formula; symmetry; case; method; remark; result; measured
N; C2/m; external pressure of 0.5 GPa; HSE06+D3; -; computed smallest direct gap 9.600 eV; N2 (Pa-3): optical gap = 8.5 eV (film, 6 K, VUV absorption)
C22H24S2; P-1; -; HSE06+D3; -; computed smallest direct gap 3.544 eV; -
low cristobalite (SiO2); -; -; evGW@r²SCAN; -; computed smallest direct gap 9.894 eV; SiO2 (P42/mnm): optical gap = 8.75 eV (single crystal, 290 K, optical absorption threshold)
SnMgS2; I-42d; -; DFT (PBEsol); -; computed smallest direct gap 1.216 eV; -
Cs2SrTe2O8; R-3m; keeping the Cs2SrSe2O8 lattice; hybrid DFT (HSE06); -; computed smallest direct gap 4.862 eV; -
CaZn2O3; Immm; at 20 GPa; PBEsol+D3(BJ); -; computed smallest direct gap 2.301 eV; -
Na4HgP2; R-3m; -; B3LYP; -; computed smallest direct gap 2.242 eV; -
Sn2H2Cl4; P21/c; -; PBEsol+D3(BJ); -; computed smallest direct gap 3.243 eV; -
KYS2; R-3m; keeping the KLaS2 lattice; hybrid DFT (HSE06); -; "computed smallest direct gap 4.023 eV; hole mass (harmonic mean over directions) 1.821 m_e"; -
C2N2S3; Pnma; -; r²SCAN+D3(BJ); doubtful: it relaxed to a cell whose proportions differ from the given one's by over 8%; computed smallest direct gap 2.825 eV; -
NaO2Cl; C2/c; -; AM05; -; computed smallest direct gap 2.426 eV; -
wurtzite InN; P63mc; +4.5% shear strain between [11-20] and [1-100]; hybrid DFT (HSE06); -; "computed smallest direct gap 0.631 eV; energy relative to the unstrained cell 6.070 meV/atom; shear stress 2.856 GPa"; unstrained InN (P63mc): band gap = 0.7 eV (photoluminescence)
BeCd3TeS3; Amm2; -; PBEsol0; -; "computed smallest direct gap 2.537 eV; median energy of the optical transitions 7.021 eV"; -
Pd3ZnO6; Cmmm; -1% [010] uniaxial strain; DFT (r2SCAN); -; computed smallest direct gap 0.372 eV; -
AgSc4AlSe8; P-42m; -1.2% [100] uniaxial strain; DD-r²SCANH; -; computed smallest direct gap 2.910 eV; -
Ca2SiSe4; Cmmm; -; HSEsol; -; "computed smallest direct gap 0.798 eV; median energy of the optical transitions 6.143 eV"; -
Pb3SnMgTe5; R3m; -3% [11-20] uniaxial strain, lateral dimensions fixed; N12-SX; -; computed smallest direct gap 0.936 eV; -
HgCd3S3Te; P3m1; -; ωB97X; -; computed smallest direct gap 4.329 eV; -
Al5BNP3As2; Pm; -; CAM-B3LYP; doubtful; computed smallest direct gap 3.558 eV; -
Ta2SnO6; C2/m; -0.8% biaxial strain in the (001) plane; hybrid DFT (HSE06); -; computed smallest direct gap 3.674 eV; -
Al7N3P3As; Imm2; keeping the Ga7N3P3As lattice; hybrid DFT (HSE06); -; computed smallest direct gap 0.947 eV; -
SrBi2O4; C2/m; external pressure of 2 GPa; HSE06+D3(BJ); -; computed smallest direct gap 3.708 eV; -
CsRbNaYCl6; F-43m; -; hybrid DFT (HSE06); -; computed smallest direct gap 6.571 eV; -
ZrMnO4; P21/c; external pressure of 6 GPa; DFT (PBEsol); -; computed smallest direct gap 1.008 eV; -
MgGeZnSe3; P3m1; external pressure of 1.5 GPa; mBJ; -; computed smallest direct gap 1.585 eV; -
RbK2Cu3P2; R-3m; -; TASK; -; computed smallest direct gap 1.895 eV; -
C22H12O4; P-1; -; SCC-DFTB+LJ (tight binding); -; computed smallest direct gap 2.054 eV; -
HfZrTiSiO8; I-4; -; hybrid DFT (HSE06); -; computed smallest direct gap 5.102 eV; -
Cd3Zn3S2Se4; Pm; biaxial ε∥ = +0.8%, (001) plane; DFT (r2SCAN); -; computed smallest direct gap 1.236 eV; -
BaAl2TiO6; R32; -; QSGW; -; computed smallest direct gap 4.291 eV; -
Pb3Zn5S6Te2; P3m1; keeping the Cd3Zn5S6Te2 lattice; DFT (r2SCAN); -; computed smallest direct gap 1.212 eV; -
KInF3; R-3; -; hybrid DFT (HSE06); -; computed smallest direct gap 4.290 eV; -